{"formula": "K2RbYI6", "sg": "R3", "xc": "PBEsol", "formation enthalpy [eV/atom]": -1.6}
{"formula": "ordered PbSi1.5Ge2.5", "sg": "R3m", "xc": "r2SCAN", "V/N [Å^3/atom]": 25}
{"formula": "RuIn2", "sg": "Fddd", "xc": "PBEsol", "V/N [Å^3/atom]": 18}
{"formula": "indium(II) oxide", "sg": "I4/mmm", "case": "at 4 GPa", "xc": "PBEsol", "V/N [Å^3/atom]": 17}
{"formula": "Cs3Ag2Br", "sg": "P4/mmm", "xc": "rev-vdW-DF2", "V/N [Å^3/atom]": 43}
{"formula": "MgYIr2Ga2", "sg": "P-3m1", "case": "-2% biaxial strain in the (0001) plane", "xc": "HSE06", "remark": "without LO-TO splitting", "highest-frequency Γ mode without LO–TO splitting [cm^-1]": 337}
{"formula": "chalcopyrite zinc germanium diarsenide", "xc": "PBEsol", "remark": "without LO-TO splitting", "highest-frequency Γ mode without LO–TO splitting [cm^-1]": 268, "experiment": "highest zone-centre phonon = 276 cm⁻¹ (room-temperature micro-Raman)"}
{"formula": "w-boron monoarsenide", "case": "-4.5% uniaxial strain along [0001]", "xc": "CAM-B3LYP", "calculated E_g (direct) [eV]": 5.428, "experiment": "unstrained BAs (zinc blende, F-43m): smallest direct gap = 4.12 eV (300 K, spectroscopic ellipsometry)"}
{"formula": "Cu2Al2STe3", "sg": "C2", "xc": "LDA", "V/N [Å^3/atom]": 24}
{"formula": "CsNaLi2Se2", "sg": "P4mm", "xc": "PET-MAD-S 1.6 (machine-learned potential)", "softest optical mode frequency at q = 0 (negative if unstable) [cm^-1]": 62.52, "lattice thermal conductivity at room temperature, averaged over x, y and z [W m⁻¹ K⁻¹]": 0.854, "κ_L (⊥ c, 300 K) [W m⁻¹ K⁻¹]": 1.101, "lattice thermal conductivity parallel to c (300 K) [W m⁻¹ K⁻¹]": 0.360, "mean κ_lat of the monoisotopic crystal at room temperature [W m⁻¹ K⁻¹]": 0.860}
{"formula": "Cd4MgS4Se", "sg": "R3m", "xc": "HSE06", "softest optical mode frequency at q = 0 (negative if unstable) [cm^-1]": 30.34}
{"formula": "Al3GaPNAs2", "sg": "Amm2", "xc": "PBEsol", "V/N [Å^3/atom]": 19}
{"formula": "CaZnHg4Se4Te2", "sg": "Cm", "case": "at 4 GPa", "xc": "PBE0", "calculated E_g (direct) [eV]": 1.849}
{"formula": "Ta2VN3", "sg": "Ima2", "xc": "optB88-vdW", "density of states within about 0.4 eV of the Fermi energy [states/eV per atom]": 0.266}
{"formula": "Cs3Ga3Sb2AsH3", "sg": "R3", "xc": "PBE0-1/3", "V/N [Å^3/atom]": 27}
{"formula": "NaAl2S3I", "sg": "Cm", "case": "-1.5% biaxial strain in the (001) plane", "xc": "DD-r2SCANH", "calculated E_g (direct) [eV]": 4.635}